When AgIn3P2Se2 (P-4m2) is calculated with PET-OMAD-S (machine-learned potential), the bulk modulus is 59 GPa.
We ran r²SCAN on Zr3GaN (Cmcm) and found that its volume is 17.2 Å³/atom.
When BeAg2SnTe4 (I-42m) is calculated with HSE06 (remark: doubtful), the calculated band gap is 0.36 eV.
When BaFCl (P-6m2) is calculated with r²SCAN, the volume is 24.7 Å³/atom. In the lab, BaFCl (P4/nmm) shows a volume of 23.25 Å³/atom (diffraction).
When TaRhPt2 (P4/mmm) is calculated with r²SCAN, the volume is 15.3 Å³/atom.
We ran PBEsol on BaAg2AuZn (I4mm) and found that its calculated band gap is 0.00 eV.
When Sn5Pb4Si3 (P3m1) is calculated with PET-MAD-S 1.6 (machine-learned potential), the bulk modulus is 42 GPa.
When Na2ZnCl4 (Cmmm) is calculated with evGW0@r2SCAN, the calculated smallest direct gap is 7.426 eV.
We ran PBEsol on Ta4WC2N3 (P3m1) and found that its phonon-limited resistivity at 300 K is 23.4 μΩ cm.
When Ca2Cu2Ga (C2/m) is calculated with r²SCAN, the calculated band gap is 0.00 eV.
We ran LDA on Lu2ZrRh (P4/mmm) (at the lattice parameters of Hf2ZrRh) and found that its density of states within about 0.2 eV of the Fermi level is 0.999 states/eV per atom and its mean Fermi velocity is 3.181 10⁵ m/s.
When Be3CdZn2Se6 (P3m1) is calculated with r²SCAN, the mean electron effective mass is 0.21 m_e.
When Rb2PdH6 (Fm-3m) is calculated with PET-OMat-S+D3(BJ) (machine-learned potential), the shear modulus (Hill average) is 7.16 GPa, the Young's modulus (Hill average) is 18.72 GPa, the elastic constant C11 is 25.41 GPa, the elastic constant C12 is 11.59 GPa, the elastic constant C44 is 7.33 GPa and the Poisson's ratio (Hill average) is 0.307.
When Li2IrSb (F-43m) is calculated with r2SCAN-L, the volume is 15.2 Å³/atom.
We ran PBEsol on Fe5Si (Cmmm) (remark: doubtful: it relaxed to a cell whose proportions differ from the given one's by over 8%) and found that its volume is 10.6 Å³/atom.
When AuCoS2 (R-3m) is calculated with PBEsol (remark: without LO-TO splitting), the highest zone-center phonon frequency is 440 cm-1.
When BeAg2TiS4 (I-42m) is calculated with r²SCAN, the volume is 20.2 Å³/atom.
When tetrafluorogermane (I-43m) (at 2 GPa) is calculated with r2SCAN+D3(BJ) (remark: doubtful: two programs disagree under rVV10), the lowest optical phonon at the zone centre (negative if imaginary) is 172.0 cm⁻¹.
When Li4BaSb2 (R-3m) is calculated with HSE06 (remark: without LO-TO splitting), the highest zone-center phonon frequency is 370 cm-1.
When Nb4Ni4SiGe3 (I4mm) (ε = +1.5% along [110], all other strain components zero) is calculated with r²SCAN, the density of states within about 0.4 eV of the Fermi level is 0.706 states/eV per atom, the energy relative to the unstrained cell is 2.897 meV/atom and the uniaxial stress, positive in tension is 4.153 GPa.
When RbK4CuO2Te (P4/mmm) is calculated with r2SCAN+D4 (remark: without LO-TO splitting), the highest zone-center phonon frequency is 636 cm-1.
We ran PBEsol on CuBS2 (P2_1) (remark: without LO-TO splitting) and found that its highest zone-center phonon frequency is 875 cm-1.
When In2O3 (Pbcn) (-1.5% biaxial strain in the (010) plane) is calculated with PBEsol, the lowest optical phonon at the zone centre (negative if imaginary) is 93.62 cm⁻¹.
We ran r²SCAN on Si3Ge7 (R3m) (biaxial ε_∥ = -1%, (0001) plane) (remark: without LO-TO splitting) and found that its highest zone-center phonon frequency is 488 cm-1.
When InGa2P3 (I-4m2) (biaxially strained by +2.4% in the (001) plane, cell otherwise fixed) is calculated with GFN1-xTB (tight binding) (remark: without LO-TO splitting), the highest zone-center phonon frequency is 323 cm-1.
We ran LDA on Li4Ba3SrP4 (C2/m) and found that its bulk modulus is 47 GPa.
When MgCu2Ga (P4/mmm) ([100]–[001] shear strain: +1.2%) is calculated with PBEsol, the lowest optical phonon at the zone centre (negative if imaginary) is 86.18 cm⁻¹.
We ran HSE06 on VNbP2 (P-3m1) and found that its density of states within about 0.2 eV of the Fermi level is 0.369 states/eV per atom and its mean Fermi velocity is 3.245 10⁵ m/s.
We ran r²SCAN on SrSbO2Cl (Cmcm) and found that its volume is 18.8 Å³/atom.
We ran LDA on In3GaP4 (Pmm2) (remark: doubtful: it includes the strain energy of another functional's geometry) and found that its formation energy is -0.24 eV/atom.
We ran MS-PBEl on Zr4N (Cmmm) and found that its volume is 19.6 Å³/atom.
We ran PBEsol on KRbMg2Bi2 (P4mm) (remark: doubtful) and found that its hole mass (harmonic mean over directions) is 0.415 m_e.